Computed values

We ran PBEsol on Ti2Mo2AgCu5 (#99) and found that its net magnetic moment μ is 0.0 μ_B/atom.
When 1T-TaS2 (+2% uniaxial strain along [11-20]) is calculated with HSE06+D3(BJ), the calculated band-gap energy is 0.0 eV.
When NbNi2 (Fd-3m) (+1.6% biaxial strain in the (001) plane) is calculated with r2SCAN, the density of states N(E) averaged over approximately EF ± 0.2 eV is 1.652 states/eV per atom, the energy relative to the unstrained structure is 5.510 meV atom⁻¹ and the ⟨σ∥⟩ (tension positive) is 4.636 GPa.
We ran r2SCAN on Fe2AlB2 (#65) and found that its net magnetic moment μ is 0.6 μ_B/atom. Measurements on it find a saturation moment per atom of 0.48 μB (2 K, saturation magnetisation).